Computed values

compound; symmetry; measured; functional; result
Tl2HgCdO4 (thallium mercury cadmium oxide); P4/mmm, No. 123; -; DFT-r2SCAN; bulk modulus 117 GPa
Hg2GeTe4; P2_12_12_1, No. 19; Hg2GeTe4 (I-4): band gap 0.4 eV (polycrystal, Goldsmid-Sharp estimate from the measured Seebeck maximum); G0W0 with spin-orbit coupling; calculated band gap 0.58 eV
VS3 (vanadium sulfide); P2_1/m, No. 11; -; r2SCAN+rVV10; "free path beyond which half of the heat is carried at 300 K by the Boltzmann equation in r2SCAN 27.9 nm; share of the heat-carrying phonons' scattering that is by four-phonon collisions at 300 K by the Boltzmann equation in r2SCAN 14.9 %"
Ir2SnSb; Pmc21; -; DFT-r2SCAN; formation energy -0.27 eV per atom